Computed values

formula & space group & system & theory & remark & result & experiment \\
\hline
BiTaO4 & I41/amd & - & HSE06 & - & calculated minimum direct energy gap 4.48 eV & BiTaO4 (P-1): band gap 2.77 eV (powder, UV-visible diffuse reflectance) \\
Ca3Si8P8Cl6 & P312 & - & r2SCAN+rVV10 & - & total magnetic moment per atom 0.00 μB/atom & - \\
BaAgO2 & P4/mmm & - & PBEsol & - & volume per atom 16.3 Å3/atom & - \\
C14 YMg2 & P63/mmc & - & PBE & - & volume per atom 26.1 Å3/atom & volume 25.65 Å³/atom (diffraction) \\
monoclinic FeGe & - & - & PBE & - & largest site-resolved magnetic moment 1.95 Bohr magnetons; saturation magnetization 0.39 T; absolute value of the spin polarization at EF 11 %; FM stabilisation energy against the most favourable competing order -2 meV per magnetic atom & ordered moment 0.8 μB (monoclinic (CoGe type), for Fe, 20 K, 2c site, average over incommensurate modulation); FeGe (B20, P213): saturation moment per atom 0.5 μB (bulk, field-saturated helimagnet) \\
CsKPd2F6 & Fm-3m & - & r2SCAN+rVV10 & - & largest site-resolved magnetic moment 1.22 Bohr magnetons; saturation magnetization 0.00 T; FM stabilisation energy against the most favourable competing order -382 meV per magnetic atom & - \\
TiNi6Al & Fm-3m & - & r2SCAN & the magnetic order is undecided & total magnetic moment per atom 0.09 μB/atom & - \\
Sc2ZnSi2 & P4/mbm & - & r2SCAN & - & volume per atom 17.2 Å3/atom & - \\
IrSbTe & P213 & no spin & PBE & - & volume per atom 22.7 Å3/atom & - \\
NaLu2TaO6 & R3 & - & r2SCAN+rVV10 & - & D_calc 8.49 g/cm3; E_compound − E_competing phases 60 meV/atom; atomization energy per atom 6.94 eV atom⁻¹ & - \\
LiPO3 & Pbcm & - & r2SCAN & - & E_f -2.44 eV atom⁻¹ & LiPO3 (monoclinic, P2/c): formation enthalpy -1254.8 kJ/mol (298 K) \\
Ag2PdO2 & Immm & - & r2SCAN & - & compression modulus 106 GPa & - \\
tetragonal trirutile CrTa2O6 & - & - & PBE & - & volume per atom 11.5 Å3/atom & volume 11.64 Å³/atom (diffraction) \\
TmHfNi4 & F-43m & - & r2SCAN & - & E_f -0.43 eV atom⁻¹ & - \\
Cs2AgCoF6 & I4/mmm & - & r2SCAN+U & - & volume per atom 17.0 Å3/atom & - \\
NaBe2(BO3)F2 & C2 & - & HSE06 & - & volume per atom 11.3 Å3/atom & - \\